| Compound | Space group | Theory | Result | experiment |
|---|---|---|---|---|
| cubic Ag2O4W | - | HSEsol | length of lattice vector a 9.279 Å | a = 9.35 Å (powder) |
| GaS9SbSm4 | #41 | r2SCAN+D4 | length of lattice vector a 13.651 Å; cell length b 14.023 Å; c lattice constant 14.250 Å | a = 13.64, b = 13.983, c = 14.166 Å (293 K, diffraction, on the paper's own axes) |